[HSE06] Mg5CdSe6 in C2/m, monoclinic: theoretical energy gap = 2.06 eV
[PBEsol+DMFT] GdFeO3-type bismuth manganite: theoretical energy gap = 0.00 eV; vs measured: BiMnO3 (monoclinic distorted perovskite, C2/c): band gap = 0.9 eV (powder, soft X-ray emission and absorption)
[r2SCAN] ScRhAu2 in I-4m2, (100) surface, 6.1 Å film: theoretical energy gap = 0.00 eV
[HSE06] Ba2Cu2BiS5 in C2/m, monoclinic, (010) surface plane, t_film = 8.1 Å: theoretical energy gap = 0.00 eV
[HSE06] Mg2Pb3Se3S2 in Imm2, orthorhombic: theoretical energy gap = 1.17 eV
[PBEsol] Ag4Zn5Al in P4/mmm, tetragonal, (110) surface plane, t_film = 5.9 Å: theoretical energy gap = 0.00 eV
[HSEsol] Sc4TiIr5 in P4/mmm, tetragonal: theoretical energy gap = 0.00 eV
[HSE06] BaPt4Al4 in I4/m, tetragonal, (001) surface plane, t_film = 9.2 Å: theoretical energy gap = 0.00 eV
[HSE06] LaYAgCu in P4mm, tetragonal: theoretical energy gap = 0.00 eV
[HSE12s] FeIr5 in Cm, (010) surface, 5.4 Å film: theoretical energy gap = 0.00 eV
[PBEsol] Mg3Ir2Ag in P4/mmm, tetragonal, (110) surface plane, t_film = 4.5 Å: theoretical energy gap = 0.00 eV
[LDA] CoCu in R-3m, rhombohedral: theoretical energy gap = 0.00 eV
[PBEsol] BaSn2Te3 in P-3m1, trigonal, (10-10) surface plane, t_film = 15.9 Å: theoretical energy gap = 0.64 eV
[r2SCANh] MgAs2P2 in P2_1/c, monoclinic: theoretical energy gap = 0.88 eV
[r2SCAN+rVV10] Ti5Co4Cu in P4/mmm, tetragonal, (110) surface plane, t_film = 8.3 Å (remark: doubtful): theoretical energy gap = 0.00 eV
[HSE06+D3(BJ)] ordered HfTe0.5S1.5 in P-3m1, trigonal: theoretical energy gap = 0.71 eV
[HISS] MnFeAl2 in I-4m2, tetragonal: theoretical energy gap = 0.00 eV
[r2SCAN+rVV10] Ir4Ni5 in I4/mmm, tetragonal, (110) surface plane, t_film = 16.5 Å: theoretical energy gap = 0.00 eV
[HSE12s] BaSr2In3 in P4/mmm, tetragonal: theoretical energy gap = 0.00 eV
[r2SCAN] Y2Pd2Cu3 in C2/m, monoclinic, (110) surface plane, t_film = 7.7 Å: theoretical energy gap = 0.00 eV
[BLYP] Co8Al in I4/mmm, tetragonal, (110) surface plane, t_film = 10.5 Å: theoretical energy gap = 0.00 eV
[GW (G₀W₀@r2SCAN)] low cristobalite (silica), (001) surface plane, t_film = 5.3 Å: theoretical energy gap = 7.74 eV; vs measured: bulk SiO2 (phase not stated): band gap = 9.0 eV (300 K)
[HSE06] LaAg2Al2 in I4/mmm, (100) surface, 9.0 Å film: theoretical energy gap = 0.00 eV
[HSE06] Mn2Ga3 in P4/m, (110) surface, 8.5 Å film: theoretical energy gap = 0.00 eV
[HSE06] AgCdInSe3 in Cm, monoclinic: theoretical energy gap = 0.74 eV
[HSE06] La4Bi2AsTe in P2/m: theoretical energy gap = 0.00 eV
[HISS] Ba2Mg6Sn3 in P-62m, hexagonal, (10-10) surface plane, t_film = 7.6 Å: theoretical energy gap = 0.00 eV
[BEEF-vdW] Sb4Te3 in R-3m, rhombohedral, (11-20) surface plane, t_film = 10.8 Å: theoretical energy gap = 0.00 eV
[DD-RSH-CAM] K4Ag3AuC8 in Fmmm, orthorhombic: theoretical energy gap = 4.93 eV
[MS-B86bl] Ti2Ru3Ga in P-3m1, trigonal, (10-10) surface plane, t_film = 7.4 Å: theoretical energy gap = 0.00 eV
[HISS+SOC] Sc2Zr2N3 in C2/m, (001) surface, 16.3 Å film: theoretical energy gap = 0.00 eV
[MGGAC] Hf3P in I-4, tetragonal: theoretical energy gap = 0.00 eV